Computed values

We ran r²SCAN on Hf3Ge2 (P4/mbm) (at 2.5 GPa) and found that its ΔV/V0 is -1.719 %.
We ran HSE06 on ordered Ba0.5Ca0.5Mn2As2 (Pm) (remark: not the ground state; doubtful: it includes the strain energy of another functional's geometry) and found that its formation energy per atom is -0.43 eV per atom.
We ran vdW-DF2 on Ag2ZnCl4 (Ama2) (remark: doubtful: it includes the strain energy of another functional's geometry) and found that its energy per atom referenced to the I-4 atomic arrangement is 54.28 meV per atom.
We ran MACE-MPA-0 (machine-learned potential) on Rh3PtCu4 (P2/m) and found that its formation energy per atom is 0.00 eV per atom.
When HfCoCu4 (F-43m) is calculated with GGA-PBEsol, the calculated density is 10.82 g/cm³, the average distance from each atom to its closest neighbor is 2.500 angstrom, the cell parameter a is 6.709 angstrom and the mean distance between the hafnium site and the 16 closest atoms is 2.813 angstrom.
We ran optPBE-vdW on C6H21GaN3P (Cc) and found that its atomic volume is 9.3 Å³ per atom.
When GeBiSbTe4 (Cm) (biaxial ε∥ = -2.4%, (100) plane) is calculated with rev-vdW-DF2, the E(ε) − E(0) is 9.036 meV per atom and the average in-plane stress (tensile positive) is -1.831 GPa.
When alpha-cobalt metal (P6_3/mmc) is calculated with GGA-PBEsol (remark: doubtful), the ⟨vF⟩ is 3.460 10⁵ m/s.
When Y2SeH4 (R-3m) is calculated with GGA-PBEsol, the formation energy per atom is -1.05 eV per atom.
When ordered ZnS0.5Se0.5 (Cm) (under uniaxial strain of -1% in the [100] direction) is calculated with Stillinger-Weber (force field), the atomic volume is 21.4 Å³ per atom.
We ran PET-MAD-S 1.6 (machine-learned potential) on NbSn3S5Se3 (Cm) (2 GPa) and found that its atomic volume is 23.8 Å³ per atom.
When Zr2Ti2Si3GeTe4 (C2) is calculated with HSE06, the density of states within about 0.4 eV of the Fermi energy is 0.163 states/eV per atom.
We ran DD-PBE0 on NaAlSe2 (I-42d) (-0.8% uniaxial strain along [110]) and found that its calculated direct band gap is 4.269 eV.
When β-quartz-type aluminum orthophosphate (biaxial ε∥ = +1%, (0001) plane) is calculated with SevenNet-0 (machine-learned potential), the atomic volume is 14.7 Å³ per atom. When unstrained AlPO4 (P3121) is measured, the volume is 12.86 Å³/atom (diffraction).
When Sr3Al3Si2SbO14 (P321) (biaxial ε∥ = +1.5%, (0001) plane) is calculated with HSE06+BSE, the lowest direct exciton binding energy is 1.046 eV, the spectral position of the lowest-energy bright exciton is 4.891 eV and the n at 589 nm including e–h interaction is 1.788.
When Y2AsPO6 (R3m) is calculated with MACE-MPA-0+D3(BJ) (machine-learned potential), the bulk modulus B0 is 77 GPa.